indium scandium oxide InScO₃ [C2/m], (100) face, 11.5 Å film
functional: HSE06 hybrid DFT
calculated smallest direct gap: 3.732 eV

wurtzite GaN [P63mc], (10-10) surface, 8.3 Å film
functional: GGA-PBEsol
calculated smallest direct gap: 1.640 eV
measured: bulk GaN (wurtzite, P63mc): band gap = 3.5 eV

(001)-oriented K2NiF4-type dibarium stannate surface, 13.3 Å film
functional: HSE06@PBE
calculated smallest direct gap: 4.023 eV

BaSeS3 [P21/m], (001) surface, 20.4 Å film
functional: PBE+D3(BJ)
calculated smallest direct gap: 0.923 eV

Ruddlesden–Popper TiLaKO₄
functional: HSE06 hybrid DFT
calculated smallest direct gap: 4.248 eV
measured: band gap = 4.09 eV (powder)

(112̄0)-oriented ordered Zn₀.₅Hg₀.₅Te surface [R3m], 4.5 Å film
functional: PBE+D3(BJ)
calculated smallest direct gap: 1.709 eV

orthorhombic germanium monoselenide, ultrathin sheet, 3 layers
functional: r2SCAN meta-GGA
calculated smallest direct gap: 1.151 eV
measured: GeSe (Pnma): smallest direct gap = 1.52 eV (nanostructure, 4 layers, diffuse reflectance)

(110)-oriented mercuric telluride surface [F4̄3m], 7.1 Å film
functional: HSE06 hybrid DFT
calculated smallest direct gap: 1.318 eV
measured: bulk HgTe (F-43m): band gap = 0.0 eV (300 K)

ordered Mg₀.₅Zn₀.₅I₂ [P2/m], ultrathin sheet, 1 layer
functional: PBE+D3(BJ)
calculated smallest direct gap: 2.344 eV

lithium copper bromide LiCuBr₂ [Pmn2₁], (100) face, 8.0 Å film
functional: GGA-PBE
calculated smallest direct gap: 2.135 eV

(010)-oriented α-RbC₂N₃ surface, 9.8 Å film
functional: PW91
calculated smallest direct gap: 4.467 eV

(110)-oriented zinc-blende gallium(III) phosphide surface [F4̄3m], 17.3 Å film
functional: GGA-PBEsol
calculated smallest direct gap: 1.598 eV
measured: bulk GaP (F-43m): smallest direct gap = 2.78 eV (298 K, at zone centre)